Calculated properties

[MACE-MPA-0 (machine-learned potential)] HfZn3 (I4/mmm, no. 139) (remark: without LO-TO splitting): highest optical phonon frequency at Γ = 178 cm^-1
[PET-MAD-S 1.6 (machine-learned potential)] Cd2Sb2O7 (C2/m) (remark: without LO-TO splitting): highest optical phonon frequency at Γ = 856 cm^-1
[GGA-PBEsol] TaRhRu2 (P4/mmm, no. 123) (remark: without LO-TO splitting): highest optical phonon frequency at Γ = 218 cm^-1
[PET-MAD-S 1.6 (machine-learned potential)] ordered Zr0.5Ti0.5Si0.5Ge0.5 (Pm, no. 6) (remark: without LO-TO splitting): highest optical phonon frequency at Γ = 369 cm^-1
[GFN1-xTB (tight binding)] SnSi5 (Imm2, no. 44) (remark: without LO-TO splitting): highest optical phonon frequency at Γ = 478 cm^-1
[GGA-PBEsol] ZrBeSi (P63/mmc, no. 194), +1.5% biaxial (10-10) strain at constant perpendicular cell length (remark: without LO-TO splitting): highest optical phonon frequency at Γ = 661 cm^-1
[LAK] ordered Sn0.5Si0.5O2 (F-43m, no. 216) (remark: without LO-TO splitting): highest optical phonon frequency at Γ = 1119 cm^-1
[PET-OMat-S (machine-learned potential)] PtAgCuAl (Pmmm, no. 47) (remark: without LO-TO splitting): highest optical phonon frequency at Γ = 237 cm^-1
[PET-OMAD-S (machine-learned potential)] ordered W0.5Mo0.5SSe, free-standing 2D crystal, both in-plane lattice constants changed by +1.6% (remark: without LO-TO splitting): highest optical phonon frequency at Γ = 422 cm^-1
[PET-OMat-S (machine-learned potential)] CoPdSi2 (P4mm, no. 99) (remark: without LO-TO splitting): highest optical phonon frequency at Γ = 374 cm^-1
[PET-OMat-S (machine-learned potential)] K2HfMoO6 (P4/mmm, no. 123) (remark: without LO-TO splitting): highest optical phonon frequency at Γ = 729 cm^-1
[PET-OMat-S (machine-learned potential)] nickel monosilicide (Pmmn, no. 59) (remark: without LO-TO splitting): highest optical phonon frequency at Γ = 411 cm^-1 [lab value: NiSi (Pnma): highest zone-centre phonon = 398 cm⁻¹ (film, Raman scattering at room temperature)]
[PET-OMat-S (machine-learned potential)] Ga2InAs2Sb (Cm, no. 8) (remark: without LO-TO splitting): highest optical phonon frequency at Γ = 241 cm^-1
[GGA-PBE] ScNbO4 (P-4m2), at 8 GPa (remark: without LO-TO splitting): highest optical phonon frequency at Γ = 669 cm^-1
[PET-MAD-S 1.6 (machine-learned potential)] ordered Cd0.2Zn0.8S (R3m, no. 160) (remark: without LO-TO splitting): highest optical phonon frequency at Γ = 345 cm^-1
[MACE-MPA-0 (machine-learned potential)] Ga2AlSb3 (I-4m2, no. 119) (remark: without LO-TO splitting): highest optical phonon frequency at Γ = 289 cm^-1